Simulation summary

At the PBEsol level, hexagonal Dy2Ni2Te (space group P-6m2) shows a density of states within about 0.2 eV of the Fermi level of 3.404 states/eV per atom, a spin polarisation near the Fermi level of -77.45 % and a largest spin moment on one atom of 4.612 μB.

At the r2SCAN level, Sr2TiRuO6 (space group Fm-3m) shows a volume of 12.0 Å³/atom.

According to HSE06, monoclinic ScAsSe3 (space group P2_1/m) has a volume of 24.8 Å³/atom.

According to r2SCAN+rVV10, cubic Ni3AgN (space group Pm-3m) (-1.5% biaxial strain parallel to (001)) has a density of states within about 0.2 eV of the Fermi level of 0.703 states/eV per atom, a spin polarisation near the Fermi level of -48.76 % and a largest spin moment on one atom of 0.366 μB.

At the HSE06+D3(BJ) level, monoclinic InSbSeTe2 (space group C2/m) (+1% uniaxial strain parallel to [010]) shows an energy relative to the unstrained cell of 0.517 meV/atom and a uniaxial stress, positive in tension of 0.606 GPa.

According to PBEsol, rhombohedral MgZnS2 (space group R3m) (remark: without LO-TO splitting) has a top optical phonon of 362 cm-1.

At the rMS-RPBEl level, monoclinic K2NaLiCu4Se4 (space group C2/m) shows a hole mass (harmonic mean over directions) of 0.165 m_e.

In the lab, BaS3 (P21212) shows a volume of 24.16 Å³/atom (diffraction). According to PET-OMAD-S (machine-learned potential), orthorhombic BaS3 (space group Cmcm) has a volume of 29.3 Å³/atom.

At the PBEsol level, Ta2HfB6 (space group P6/mmm) shows a bulk modulus of 300 GPa.

According to PBEsol, orthorhombic In4S4TeSe (space group Imm2) ([010], [001] shear strain component = +3%) has an energy relative to the unstrained cell of 1.051 meV/atom and a shear stress of 0.365 GPa.

According to r2SCAN, tetragonal TaTiWMo (space group P4mm) has a density of states within about 0.2 eV of the Fermi level of 1.212 states/eV per atom, a mean Fermi velocity of 4.704 10⁵ m/s, a Drude plasma energy (mean over directions) of 7.565 eV, a Drude plasma energy (in the basal plane) of 7.575 eV, a Drude plasma energy (along c) of 7.543 eV and a resistivity times mean free path, ρλ (mean over directions) of 5.073 10⁻¹⁶ Ω m².

According to PBEsol, Cs2MnCl4Br2 (space group I4/mmm) has a shear modulus (Hill average) of 6.42 GPa, a Young's modulus (Hill average) of 16.24 GPa, an elastic constant C11 of 22.83 GPa, an elastic constant C12 of 5.80 GPa, an elastic constant C13 of 7.86 GPa and an elastic constant C33 of 15.41 GPa.

At the TM level, trigonal Cd6TeSe5 (space group P31m) shows a mean electron mass of 0.08 m_e.

At the SCAN level, trigonal CoCuIn3 (space group P3m1) (+3% biaxial strain parallel to (11-20)) shows a density of states within about 0.2 eV of the Fermi level of 0.359 states/eV per atom.

At the AM05 level, tetragonal RhCo5 (space group P4/mmm) (constrained to the RhCu5 lattice) shows a net moment of 1.53 μB/atom.

According to r2SCAN-L, tetragonal Ga2SiS (space group I-42d) (+2% uniaxial strain parallel to [100]) has a calculated smallest direct gap of 1.527 eV.